PBE run on ordered Mg₀.₅Zn₀.₅O (P3m1, trigonal), -1% biaxial strain in the (0001) plane finished: volume = 12.2 Å³/atom
MACE-MPA-0 (machine-learned potential) run on ordered In₁.₅Al₀.₅O₃ (R3, rhombohedral), +2.4% biaxial strain in the (10-10) plane finished: volume = 12.2 Å³/atom
CHGNet 0.3.0 (machine-learned potential) run on WSiC₂ (P6₃mc, hexagonal), +3% uniaxial strain along [11-20] finished: volume = 11.6 Å³/atom
PET-OMat-S (machine-learned potential) run on Zr₂Ti₂Hf₃Si₅ (C2, monoclinic) finished: volume = 17.7 Å³/atom
r2SCAN+rVV10 run on CdSnSe2 (P-6m2), at 3 GPa finished: volume = 30.0 Å³/atom
rev-vdW-DF2 run on Na (Im-3m) finished: volume = 36.9 Å³/atom; vs experiment: volume 39.49 Å³/atom (293 K, diffraction)
PET-OMat-S+D3(BJ) (machine-learned potential) run on K₄PbCTe (R3m, rhombohedral) finished: volume = 40.1 Å³/atom
r2SCAN run on NbMo (Cmmm, orthorhombic) finished: volume = 16.7 Å³/atom
PBEsol run on ordered Sn₀.₅Si₀.₅C (P3m1, trigonal) finished: volume = 13.1 Å³/atom
PBE run on ScSi₂TaO₈ (I4̄m2, tetragonal), -2% uniaxial strain along [001] finished: volume = 10.6 Å³/atom
MACE-MPA-0+D3(BJ) (machine-learned potential) run on AgLi₃H₈N₄ (I4̄, tetragonal) finished: volume = 8.7 Å³/atom
PBE run on MnPt2Ni9 (Cmmm) finished: volume = 12.0 Å³/atom
PBE+D3(BJ) run on TiTaTe4 (P-3m1), -4.5% uniaxial strain along [11-20] finished: volume = 24.6 Å³/atom
SevenNet-0 (machine-learned potential) run on CuZnO₂ (R3m, rhombohedral) finished: volume = 12.1 Å³/atom
rev-vdW-DF2 run on PbTaCSn (R3m, rhombohedral) finished: volume = 21.5 Å³/atom
SevenNet-0 (machine-learned potential) run on Tl2TeCl6 (Fm-3m), +0.75% biaxial strain in the (001) plane finished: volume = 31.3 Å³/atom; vs experiment: unstrained Tl2TeCl6 (Fm-3m): volume 28.68 Å³/atom (diffraction)
PBEsol run on Ga₄NAs₃ (R3m, rhombohedral) finished: volume = 20.2 Å³/atom
PBEsol run on MnAlF₅ (Cmcm, orthorhombic), no spin finished: volume = 11.1 Å³/atom; vs experiment: MnAlF5 (Cmcm): volume 12.03 Å³/atom (diffraction)
BLYP run on MgAl₂CGe (P3m1, trigonal), at 4.5 GPa finished: volume = 15.7 Å³/atom
MACE-MPA-0 (machine-learned potential) run on NbMoN₂ (P6₃/mmc, hexagonal) finished: volume = 10.4 Å³/atom
PBE run on Ba₂AlAsSe₆ (P4/mmm, tetragonal) finished: volume = 27.1 Å³/atom
rev-vdW-DF2 run on Pb₈C₇Ge (P3m1, trigonal), at 6 GPa finished: volume = 18.9 Å³/atom
PW91+U run on infinite-layer CaFeO₂ (P4/mmm, tetragonal) (remark: doubtful) finished: volume = 12.8 Å³/atom; vs experiment: volume 12.69 Å³/atom (diffraction)
PBEsol run on Sr2TiSnO6 (Fm-3m), +1% biaxial strain in the (001) plane finished: volume = 12.8 Å³/atom